Calculated properties

Zr5Sn4 [P63/mcm]; r2SCAN+rVV10; volume: 22.1 Å³/atom
Pd12HfLa3 [Im-3m, cubic]; r2SCAN; volume: 17.8 Å³/atom
Sc2SnTe4 [C2/m]; r2SCAN+rVV10; volume: 31.8 Å³/atom
scandium dioxide [C2/m, monoclinic]; r2SCAN; volume: 10.5 Å³/atom
AlFeTb [Amm2, orthorhombic]; r2SCAN; volume: 18.5 Å³/atom
InAlB2O6 [R-3, rhombohedral]; r2SCAN; volume: 9.1 Å³/atom
lithium aluminum molybdate [P-1, triclinic]; HSEsol; volume: 12.2 Å³/atom; vs experiment: volume = 12.83 Å³/atom (diffraction)
Sn5In2Ir5 [I4mm, tetragonal]; r2SCAN; volume: 19.9 Å³/atom
W4Nb3La7O30 [R3, rhombohedral]; HSE06; volume: 13.2 Å³/atom
chalcopyrite lithium gallium ditelluride; HSE06; volume: 30.0 Å³/atom
SmTh3Sn12 [P4/mmm]; r2SCAN; volume: 26.6 Å³/atom
SrCuTeF [P4/nmm]; r2SCAN+rVV10; volume: 20.3 Å³/atom
ZnMg2S3 [Cc, monoclinic]; r2SCAN+rVV10; volume: 21.4 Å³/atom
GdFeO3-type barium zirconium trisulfide; r2SCAN+rVV10; volume: 24.9 Å³/atom
Ta2La3N6 [I4/mmm, tetragonal]; r2SCAN; volume: 15.2 Å³/atom; vs experiment: volume = 15.38 Å³/atom (293 K, diffraction)
Co2ReB4 [Immm, orthorhombic]; r2SCAN; volume: 8.1 Å³/atom
Ag2S3 [Fdd2]; r2SCAN+rVV10; volume: 22.3 Å³/atom
α-germanium monoselenide; HSE06+D3; volume: 23.2 Å³/atom; vs experiment: volume = 22.57 Å³/atom (diffraction)
CuHg2BS4 [I-4]; r2SCAN; volume: 19.3 Å³/atom
Sb3TeSe2 [P-3m1]; r2SCAN+D4; volume: 29.7 Å³/atom
InScN2 [Pna21, orthorhombic]; r2SCAN; volume: 14.9 Å³/atom
Sc3CuAl3Ge2 [P-62m]; r2SCAN; volume: 17.2 Å³/atom
epsilon-lutetium(III) sulfide; HSE06; volume: 23.9 Å³/atom
Tl4Pt2Er5 [Pbam, orthorhombic]; r2SCAN; volume: 24.0 Å³/atom